Calculated properties

With GGA-PBEsol, we obtain for cristobalite-type boron phosphate (I-4) ((001) in-plane biaxial strain of +2.25%, no out-of-plane cell relaxation) (remark: without LO-TO splitting) a highest-frequency Γ mode without LO–TO splitting of 1105 cm^-1.

With PET-OMat-S (machine-learned potential), we obtain for sodium orthovanadate (I-42m) (remark: without LO-TO splitting) a highest-frequency Γ mode without LO–TO splitting of 790 cm^-1.

Calculations on TiS2 (P-3m1) (+1.5% biaxial strain in the (0001) plane, other dimensions held) with GFN1-xTB (tight binding) (remark: doubtful: it relaxed to a cell whose proportions differ from the given one's by over 8%; without LO-TO splitting) yield a highest-frequency Γ mode without LO–TO splitting of 304 cm^-1.

Measurements on unstrained SnO2 (rutile (cassiterite), P42/mnm) find a highest zone-centre phonon of 773 cm⁻¹ (Raman). Calculations on rutile tin dioxide (ε_[100] = +1.5%, uniaxial) with PW91 (remark: without LO-TO splitting) yield a highest-frequency Γ mode without LO–TO splitting of 717 cm^-1.

With MACE-MPA-0 (machine-learned potential), we obtain for the lead calcium niobium oxide PbCaNb2O6 (P4/mmm) (remark: without LO-TO splitting) a highest-frequency Γ mode without LO–TO splitting of 604 cm^-1.

Calculations on CuAlCl4 (P-42c) with PET-OMat-S (machine-learned potential) (remark: without LO-TO splitting) yield a highest-frequency Γ mode without LO–TO splitting of 493 cm^-1.

Calculations on RbLiFBr (R3m) with SevenNet-l3i5+D3(BJ) (machine-learned potential) (remark: without LO-TO splitting) yield a highest-frequency Γ mode without LO–TO splitting of 310 cm^-1.

Calculations on ordered Sc0.5In0.5N (P-4m2) with SCAN (remark: without LO-TO splitting) yield a highest-frequency Γ mode without LO–TO splitting of 595 cm^-1.

Calculations on In2Al3P4As (R3m) (with the lattice vectors of Ga2Al3P4As) with GGA-PBEsol (remark: without LO-TO splitting) yield a highest-frequency Γ mode without LO–TO splitting of 501 cm^-1.

Measurements on Mg2Sn (Fm-3m) find a highest zone-centre phonon of 221 cm⁻¹ (antifluorite, ceramic, 300 K, Raman spectroscopy). Calculations on antifluorite magnesium stannide with GGA-PBE (remark: without LO-TO splitting) yield a highest-frequency Γ mode without LO–TO splitting of 209 cm^-1.

With AM05, we obtain for rock-salt yttrium antimonide (Fm-3m) (remark: without LO-TO splitting) a highest-frequency Γ mode without LO–TO splitting of 169 cm^-1.

With GGA-PBEsol, we obtain for the gallium niobium carbide GaNbC2 (P63mc) ((11-20) in-plane biaxial strain of +3%, no out-of-plane cell relaxation) (remark: without LO-TO splitting) a highest-frequency Γ mode without LO–TO splitting of 757 cm^-1.

With PET-OMAD-S (machine-learned potential), we obtain for Hg3STe2 (P3m1) (ε_[0001] = +1.5%, uniaxial) (remark: without LO-TO splitting) a highest-frequency Γ mode without LO–TO splitting of 235 cm^-1.

Calculations on the molybdenum palladium silicide MoPdSi (F-43m) with MACE-MPA-0 (machine-learned potential) (remark: without LO-TO splitting) yield a highest-frequency Γ mode without LO–TO splitting of 272 cm^-1.

Calculations on MnPtPd2Ni4 (P4mm) with PET-OMat-S (machine-learned potential) (remark: without LO-TO splitting) yield a highest-frequency Γ mode without LO–TO splitting of 253 cm^-1.

With optB88-vdW, we obtain for GeSi5 (P3m1) (under biaxial strain of +0.75% in the (0001) plane) (remark: without LO-TO splitting) a highest-frequency Γ mode without LO–TO splitting of 489 cm^-1.